DFT results

TiMoAl6 (space group P4/mmm) by r²SCAN → atomic volume 15.1 Å^3/atom
ThRe2Si2 (space group I4/mmm) by r²SCAN → atomic volume 17.8 Å^3/atom
LiYO2 (space group R-3m) by r²SCAN → atomic volume 12.2 Å^3/atom [experiment: LiYO2 (P21/c): volume = 12.87 Å³/atom (diffraction)]
Ba7Ir12B12 (space group R-3m) by r²SCAN → atomic volume 18.4 Å^3/atom [experiment: volume = 18.03 Å³/atom (diffraction)]